First-principles data

Formula & Symmetry & System & experiment & Theory & Remark & V/N [Å³/atom] \\
\hline
B1 TiC & - & at 10 GPa & TiC (Fm-3m) at ambient pressure: volume 10.13 Å³/atom (diffraction) & GFN1-xTB (tight binding) & - & 9.5 \\
FeCoNi & I4mm & - & - & SevenNet-l3i5 (machine-learned potential) & doubtful: it relaxed to a cell whose proportions differ from the given one's by over 8% & 11.1 \\
CoAg2Cu2 & R3m & - & - & EAM (force field) & - & 14.2 \\
TaW & Cmmm & +2% strain applied along the [010] axis & - & PBE & - & 17.2 \\
Ru2CuAl & Pmn2_1 & - & - & PET-OMAD-S (machine-learned potential) & - & 13.0 \\
PtPdNi2Ge4 & Pm & +1% biaxial strain in the (001) plane & - & PBE & - & 15.5 \\
LiAgH2 & I4_1/amd & - & - & LDA & - & 8.6 \\
ZrSe2 & P-3m1 & - & - & vdW-DF2 & - & 28.8 \\